DFT results

Crystal & Symmetry & Case & Functional & Calculated bandgap [eV] & observed \\
\hline
Ba$_2$LaTaO$_6$ & C2/m & -3% biaxial (001) strain at constant perpendicular cell length & evGW0@r2SCAN & 5.39 & - \\
Ga$_5$P$_4$As & I$\bar{4}$m2 & - & HSE06 & 2.19 & Ga5P4As (alloy, F-43m): band gap 2.2 eV (300 K) \\
AgAlS$_2$ & P$\bar{4}$m2 & at the lattice parameters of AgAlSe$_2$ & r2SCAN & 1.59 & unstrained AgAlS2 (I-42d): band gap 3.13 eV (single crystal, room-temperature gap) \\
Ti$_3$CO$_8$ & P1 & - & HSE06 & 4.98 & - \\